{"compound": "half-Heusler LiMgP", "method": "GGA-PBEsol", "Poisson's ratio from the Hill-averaged bulk and shear moduli": 0.193, "vL (polycrystal) [km/s]": 7.659, "isotropic aggregate VS [km/s]": 4.722, "ΘD (elastic) [K]": 595.0}
{"compound": "B2 AlNi", "space_group": "Pm-3m", "method": "GGA-PBEsol", "Poisson's ratio from the Hill-averaged bulk and shear moduli": 0.301, "vL (polycrystal) [km/s]": 6.788, "isotropic aggregate VS [km/s]": 3.619, "ΘD (elastic) [K]": 529.9, "lab value": "Poisson's ratio 0.313 (298 K)"}
{"compound": "zinc-blende gallium monoarsenide", "method": "GGA-PBEsol", "Poisson's ratio from the Hill-averaged bulk and shear moduli": 0.244, "theoretical Vickers hardness (Hv, empirical model) [GPa]": 6.487, "vL (polycrystal) [km/s]": 4.901, "isotropic aggregate VS [km/s]": 2.850, "ΘD (elastic) [K]": 332.5, "lab value": "Poisson's ratio 0.24, microindentation hardness 721 kgf/mm², longitudinal speed of sound 5.2 km/s (293 K), transverse speed of sound 3.35 km/s (single crystal, 300 K, piezoelectrically active shear mode), Debye temperature 350 K"}
{"compound": "rock-salt zirconium(IV) carbide", "space_group": "Fm-3m", "method": "GGA-PBEsol", "Poisson's ratio from the Hill-averaged bulk and shear moduli": 0.208, "vL (polycrystal) [km/s]": 8.316, "isotropic aggregate VS [km/s]": 5.047, "ΘD (elastic) [K]": 710.9, "lab value": "Poisson's ratio 0.19 (cubic), longitudinal speed of sound 8.24 km/s (298 K), Debye temperature 699 K (experimental value quoted from Chang)"}
{"compound": "zinc-blende AlP", "space_group": "F-43m", "method": "GGA-PBEsol", "Poisson's ratio from the Hill-averaged bulk and shear moduli": 0.276, "vL (polycrystal) [km/s]": 7.938, "isotropic aggregate VS [km/s]": 4.416, "ΘD (elastic) [K]": 535.2, "lab value": "Debye temperature 687 K (300 K)"}
{"compound": "PbF2", "space_group": "Fm-3m", "system": "at 20 GPa", "method": "GGA-PBEsol", "Poisson's ratio from the Hill-averaged bulk and shear moduli": 0.450, "vL (polycrystal) [km/s]": 4.434, "isotropic aggregate VS [km/s]": 1.340, "ΘD (elastic) [K]": 187.1, "lab value": "PbF2 (cubic, Fm-3m) at ambient pressure: Debye temperature 219 K; PbF2 (fluorite, Fm-3m) at ambient pressure: longitudinal speed of sound 3.431 km/s (single crystal, 300 K, Hill average of single-crystal constants, ultrasonic pulse), transverse speed of sound 1.7 km/s (298 K, Hill average of single-crystal elastic constants, resonance); PbF2 (β, Fm-3m) at ambient pressure: Poisson's ratio 0.33"}
{"compound": "rock-salt calcium monosulfide", "system": "under uniaxial strain of +1% in the [001] direction", "method": "GGA-PBEsol", "Poisson's ratio from the Hill-averaged bulk and shear moduli": 0.219, "vL (polycrystal) [km/s]": 6.576, "isotropic aggregate VS [km/s]": 3.944, "ΘD (elastic) [K]": 460.3}
{"compound": "antifluorite dirubidium selenide", "method": "GGA-PBEsol", "Poisson's ratio from the Hill-averaged bulk and shear moduli": 0.303, "vL (polycrystal) [km/s]": 2.748, "isotropic aggregate VS [km/s]": 1.459, "ΘD (elastic) [K]": 140.0}
{"compound": "Ca3GeP", "space_group": "Pm-3m", "method": "GGA-PBEsol", "Poisson's ratio from the Hill-averaged bulk and shear moduli": 0.247, "vL (polycrystal) [km/s]": 5.278, "isotropic aggregate VS [km/s]": 3.059, "ΘD (elastic) [K]": 324.9}
{"compound": "CsCl-type caesium iodide", "method": "GGA-PBEsol", "Poisson's ratio from the Hill-averaged bulk and shear moduli": 0.244, "vL (polycrystal) [km/s]": 2.229, "isotropic aggregate VS [km/s]": 1.297, "ΘD (elastic) [K]": 119.6, "lab value": "Poisson's ratio 0.256 (CsCl type, 300 K, Hill average of measured single-crystal constants, ultrasonic pulse), longitudinal speed of sound 2.212 km/s (CsCl structure, polycrystal, derived from elastic constants and density, VRH average), transverse speed of sound 1.267 km/s (CsCl structure, polycrystal, derived from elastic constants and density, VRH average), Debye temperature 115 K (from elastic constants)"}
{"compound": "c-boron monoarsenide", "system": "under uniaxial strain of +4.5% in the [111] direction", "method": "GGA-PBEsol", "Poisson's ratio from the Hill-averaged bulk and shear moduli": 0.120, "vL (polycrystal) [km/s]": 7.451, "isotropic aggregate VS [km/s]": 4.895, "ΘD (elastic) [K]": 661.4, "lab value": "unstrained BAs (F-43m): Debye temperature 668 K (single crystal, calorimetric, low-temperature heat capacity); unstrained BAs (cubic, F-43m): Poisson's ratio 0.22"}
{"compound": "antifluorite dilithium telluride", "method": "GGA-PBEsol", "Poisson's ratio from the Hill-averaged bulk and shear moduli": 0.219, "vL (polycrystal) [km/s]": 3.863, "isotropic aggregate VS [km/s]": 2.317, "ΘD (elastic) [K]": 271.0}
{"compound": "barium dichloride (BaCl2)", "space_group": "Fm-3m", "system": "with the lattice vectors of SrCl2", "method": "PBE+D3(BJ)", "Poisson's ratio from the Hill-averaged bulk and shear moduli": 0.388, "vL (polycrystal) [km/s]": 4.307, "isotropic aggregate VS [km/s]": 1.845, "ΘD (elastic) [K]": 204.4}
{"compound": "niobium(II) oxide (NbO)", "space_group": "Pm-3m", "method": "GGA-PBEsol", "Poisson's ratio from the Hill-averaged bulk and shear moduli": 0.254, "vL (polycrystal) [km/s]": 8.018, "isotropic aggregate VS [km/s]": 4.602, "ΘD (elastic) [K]": 660.3, "lab value": "Debye temperature 657 K (ordered defect NaCl, calorimetric, extrapolated to 0 K)"}
{"compound": "L12 Pt3Zn", "space_group": "Pm-3m", "method": "PET-OMAD-S (machine-learned potential)", "Poisson's ratio from the Hill-averaged bulk and shear moduli": 0.353, "vL (polycrystal) [km/s]": 4.062, "isotropic aggregate VS [km/s]": 1.938, "ΘD (elastic) [K]": 266.0}
{"compound": "Heusler NbRu2Al", "system": "pressurized to 6 GPa", "method": "GGA-PBEsol", "Poisson's ratio from the Hill-averaged bulk and shear moduli": 0.291, "vL (polycrystal) [km/s]": 6.915, "isotropic aggregate VS [km/s]": 3.753, "ΘD (elastic) [K]": 517.0}